First-principles data

compound; space group; system; observed; method; remark; top zone-centre optical mode [cm⁻¹]
Ti3TaCN3; P4/mmm; -; -; HSE06; without LO-TO splitting; 703
tetragonal MnFe₂Al₃; P4/mmm; at 12 gigapascals; -; PET-OMat-S (machine-learned potential); without LO-TO splitting; 382
orthorhombic BaCdO₂; Pnma; lattice fixed to that of SrCdO₂; -; r2SCAN+D4; without LO-TO splitting; 560
tetragonal SrMgZnGa₂; I4̄m2; -; -; PBEsol; without LO-TO splitting; 250
monoclinic LuScIn₄S₈; C2/m; biaxially strained by -2% in the (010) plane; -; PBEsol; without LO-TO splitting; 301
tetragonal Cd₅S₃Se₂; I4̄m2; +1% strain applied along the [001] axis; -; HSE06; without LO-TO splitting; 284
tetragonal In₄P₂AsSb; P4̄m2; -; -; PET-OMat-S (machine-learned potential); without LO-TO splitting; 287
dehydroxylated pyrophyllite (Al₂Si₄O₁₁); -; -; -; r2SCAN+D3(BJ); without LO-TO splitting; 1141
cubic W₃Ru; Pm3̄n; -; -; PET-OMAD-S (machine-learned potential); without LO-TO splitting; 239
tetragonal RbK₃Na₄S₄; I4mm; shear strain of +3.6% between the [100] and [001] directions; -; PBEsol; without LO-TO splitting; 240
rhombohedral nickel monoselenide; R3̄m; -; -; LDA; without LO-TO splitting; 268
tetragonal Zn₂GeTe₄; I4̄; -; -; HSE06; without LO-TO splitting; 244
monoclinic NaLa₂TaO₆; P2₁/c; biaxially strained by -1.6% in the (010) plane; -; r2SCAN; without LO-TO splitting; 744
tetragonal LiZn₂GaAl; I4̄m2; -; -; r2SCAN; without LO-TO splitting; 272
cubic iron disilicide; Fm3̄m; -; -; AM05; without LO-TO splitting; 333
trigonal CuGaSTe; P3̄m1; -; -; r2SCAN+D3(BJ); without LO-TO splitting; 321
tetragonal LaPtGe₂Sn; I4mm; -; -; HSE06; without LO-TO splitting; 223
10H-carborundum; P3m1; -; SiC (3C (zinc blende), F-43m): highest zone-centre phonon 797.5 cm⁻¹ (292 K, FTIR reflectance); PBEsol; without LO-TO splitting; 942
CaCuAl; P-62m; -; -; PET-OMat-S (machine-learned potential); without LO-TO splitting; 264
orthorhombic Mg₂Cd₃ZnSe₆; C222; -; -; r2SCAN; without LO-TO splitting; 297
tetragonal AgInGeSe₄; I4̄; +1% strain applied along the [001] axis; -; MACE-MPA-0 (machine-learned potential); without LO-TO splitting; 233
trigonal HfWSi₂C₄; P3m1; -; -; PBEsol; without LO-TO splitting; 747
chalcopyrite copper indium selenide; I4̄2d; at 2 gigapascals; CuInSe2 (I-42d) at ambient pressure: highest zone-centre phonon 212 cm⁻¹ (unpolarised far-infrared reflectivity); PBEsol; without LO-TO splitting; 223
PdLiIn2; Fm-3m; -; -; PBEsol; without LO-TO splitting; 313